{"formula": "Au4In3Sb", "sg": "Pmm2", "case": "gold-site mercury (next to 2 Au, 3 In and 4 Sb), 1 out of 16", "xc": "r²SCAN", "mean density of states in a window of roughly ±0.4 eV centred on EF [states/eV per atom]": 0.318}
{"formula": "Pd8AuSn6(10-11) surface", "sg": "R-3", "case": "12.4 Å thick film", "xc": "GGA-PBEsol", "E_vac − EF [eV]": 4.54}
{"formula": "BaIn2O4", "sg": "Fd-3m", "observed": "BaIn2O4 (P21/c): volume 14.68 Å³/atom (diffraction)", "xc": "r²SCAN", "volume per atom [Å3/atom]": 16.1}
{"formula": "SmZn2Al2(100) surface", "sg": "I4/mmm", "case": "4.1 Å thick film", "xc": "r²SCAN", "remark": "not the ground state", "E_vac − EF [eV]": 3.90}
{"formula": "CaRuPd2Ga4", "sg": "R-3m", "case": "calcium-site strontium, 1 out of 4", "xc": "GGA-PBEsol", "mean density of states in a window of roughly ±0.4 eV centred on EF [states/eV per atom]": 0.403}
{"formula": "AgCd2AlS4", "sg": "Ama2", "xc": "HSE", "cell length a [Å]": 7.931, "b-axis length [Å]": 8.020, "c [Å]": 11.84, "crystal density [g cm⁻³]": 4.304, "mean nearest-neighbor separation [Å]": 2.377, "average distance between Cd and its 4 nearest neighbours [Å]": 2.534}
{"formula": "Rb2ZrCl2I4(001) surface", "sg": "C2/m", "case": "12.8 Å thick film", "xc": "r²SCAN", "IP [eV]": 5.91}
{"formula": "Ga2AlP3", "sg": "P3m1", "xc": "GGA-PBEsol", "cell length a [Å]": 3.853, "c [Å]": 18.86}
{"formula": "Y5NiPb3", "sg": "P63/mcm", "case": "neutral yttrium antisite on the lead site, 36 atoms per supercell", "xc": "GGA-PBEsol", "mean density of states in a window of roughly ±0.4 eV centred on EF [states/eV per atom]": 0.837}
{"formula": "Nb2As3", "sg": "C2/m", "xc": "HSE", "mean density of states in a window of roughly ±0.4 eV centred on EF [states/eV per atom]": 0.395}
{"formula": "V8Ir", "sg": "I4/mmm", "xc": "GGA-PBEsol", "B0 [GPa]": 224}
{"formula": "A15 V3Au", "sg": "Pm-3n", "case": "gold-site zinc, 1 out of 8", "xc": "r2SCAN+D3(BJ)", "mean density of states in a window of roughly ±0.4 eV centred on EF [states/eV per atom]": 1.241}